Calculated properties

1. Zr2TiGeO8 (Cm), +3% biaxial strain in the (100) plane: PBEsol (remark: doubtful) harmonic average of the effective mass of holes over crystal directions 5.558 m0
2. γ-P3N5 (No. 44): HSE06@PBE theoretical band gap 4.16 eV [experiment: P3N5 (amorphous): optical gap 5.1 eV (film, approximate value)]
3. MoFeB2 (Pmc21), +1% biaxial strain in the (100) plane: PBEsol lattice parameter a 2.953 Å, cell length b 4.370 Å, lattice constant c 5.726 Å, theoretical density 7.795 g/cc, mean nearest-neighbour distance 1.990 Å, shortest bond length from Mo to its first coordination sphere 2.261 Å
4. Al2YLaO6 (No. 155), +2.4% axial strain in the [0001] direction: vdW-DF-cx theoretical lowest direct bandgap 4.624 eV
5. Ta3Hf2CrSb2 (Pm): SevenNet-0 (machine-learned potential) bulk modulus B0 156 GPa
6. 2H-WTe2 (No. 194): r²SCAN+rVV10 lowest optical phonon frequency at Γ (imaginary shown as negative) 21.69 1/cm
7. TiVSi4 (F222): MS2 theoretical band gap 0.00 eV
8. VRb2PAs (No. 71), P = 1.5 GPa: PBEsol density of states at the Fermi level 0.411 states/eV per atom, spin polarization near the Fermi level 28.08 %, maximum spin magnetic moment on a single atom 1.742 μ_B
9. AuCuSn2 (R-3), -1% biaxial strain in the (0001) plane: PW91 atomic volume 21.7 A^3/atom
10. Hf2SSe3 (No. 164), +2% (0001) biaxial strain: PBE+D3(BJ) energy difference ΔE with respect to the unstrained lattice 8.157 meV/atom, avg. in-plane stress (+ = tension) 2.748 GPa
11. Pb3CGe2 (No. 156): LDA (remark: without LO-TO splitting) highest optical phonon frequency at Γ 484 1/cm
12. NaSbTe2 (No. 166): PBEsol theoretical band gap 0.66 eV [experiment: NaSbTe2 (alloy, Fm-3m): band gap 0.47 eV]
13. HgZnS2 (No. 115): PBEsol+D3(BJ) me* 0.08 m0
14. AlGa5N3Sb3 (No. 6): r2SCAN (remark: doubtful: it includes the strain energy of another functional's geometry) E_f -0.15 eV atom⁻¹
15. Ga2CdO4 (No. 9): SevenNet-l3i5 (machine-learned potential) (remark: without LO-TO splitting) highest optical phonon frequency at Γ 712 1/cm
16. PbSbS2Br (No. 12), +2% axial strain in the [100] direction: WC atomic volume 28.3 A^3/atom